[vdW-DF2] beta-Co: density of states within about 0.2 eV of the Fermi level = 1.245 states/eV per atom, mean Fermi velocity = 3.582 10⁵ m/s, spin polarisation near the Fermi level = -75.94 %, shear modulus (Hill average) = 78.29 GPa, Young's modulus (Hill average) = 204.8 GPa, elastic constant C11 = 237.8 GPa; vs lab value: Young's modulus 199.7 GPa (β (fcc), 298 K), C11 225 GPa (298 K); Co (P63/mmc): shear modulus 79.3 GPa
[DFT-PBE] Ag5CuSn2 [Pmm2], -1% biaxial strain in the (010) plane: density of states within about 0.2 eV of the Fermi level = 0.284 states/eV per atom, mean in-plane stress, positive in tension = -1.101 GPa
[DFT-PBE] TcO3 [Pm-3m] (remark: doubtful): density of states within about 0.2 eV of the Fermi level = 0.258 states/eV per atom
[r2SCAN+rVV10] NbSe2 [P63/mmc], at 1 GPa: density of states within about 0.2 eV of the Fermi level = 0.874 states/eV per atom
[DFT-PBE] NaS [F-43m]: density of states within about 0.2 eV of the Fermi level = 3.017 states/eV per atom, mean Fermi velocity = 1.164 10⁵ m/s, energy relative to the P-62m structure = 745.9 meV/atom
[DFT-PBE] Ba2BiSbS6 [C2/m], uniaxial strain ε = +4.5% along [100] (remark: doubtful): density of states within about 0.2 eV of the Fermi level = 0.177 states/eV per atom
[DFT-PBE] BaCdSnH2 [P3m1]: density of states within about 0.2 eV of the Fermi level = 0.035 states/eV per atom
[DFT-PBE] fcc Ni: density of states within about 0.2 eV of the Fermi level = 1.596 states/eV per atom, mean Fermi velocity = 2.924 10⁵ m/s, spin polarisation near the Fermi level = -78.57 %, largest spin moment on one atom = 0.650 μB, shear modulus (Hill average) = 94.88 GPa, Young's modulus (Hill average) = 245.5 GPa; vs lab value: ordered moment 0.62 μB (for Ni, neutron scattering), shear modulus 78 GPa (fcc), Young's modulus 207 GPa
[BLYP] Ta2W2Mo3 [C2/m], (001) biaxial strain, ε_∥ = -2.4%, ε_⊥ = 0: density of states within about 0.2 eV of the Fermi level = 0.458 states/eV per atom
[revPBE] VTiO4 [Cmmm], in the unit cell of GeTiO4: density of states within about 0.2 eV of the Fermi level = 0.526 states/eV per atom, spin polarisation near the Fermi level = 99.98 %, largest spin moment on one atom = 0.946 μB
[PBEsol+SOC] ScAuGe [P63mc], under biaxial strain of +3% in the (11-20) plane (remark: doubtful: the average over energy may be far from the value at the Fermi level itself, and can even change the other way): density of states within about 0.2 eV of the Fermi level = 0.379 states/eV per atom
[PW91] B2 WMo: density of states within about 0.2 eV of the Fermi level = 0.525 states/eV per atom
[DFT-PBE] Pb2SnNbO6 [P4/mmm], at 12 GPa: density of states within about 0.2 eV of the Fermi level = 0.496 states/eV per atom
[RPBE] CuSbS2 [R-3m]: density of states within about 0.2 eV of the Fermi level = 0.151 states/eV per atom, mean Fermi velocity = 4.514 10⁵ m/s
[DFT-PBEsol] W4Mo [C2/m], under biaxial strain of +1.6% in the (100) plane: density of states within about 0.2 eV of the Fermi level = 0.497 states/eV per atom, energy relative to the unstrained cell = 13.04 meV/atom, mean in-plane stress, positive in tension = 8.332 GPa
[DFT-r2SCAN] ZrNbNi2 [Pm], uniaxial strain ε = -3.6% along [010]: density of states within about 0.2 eV of the Fermi level = 1.008 states/eV per atom, mean Fermi velocity = 2.305 10⁵ m/s, energy relative to the unstrained cell = 7.756 meV/atom, uniaxial stress, positive in tension = -4.191 GPa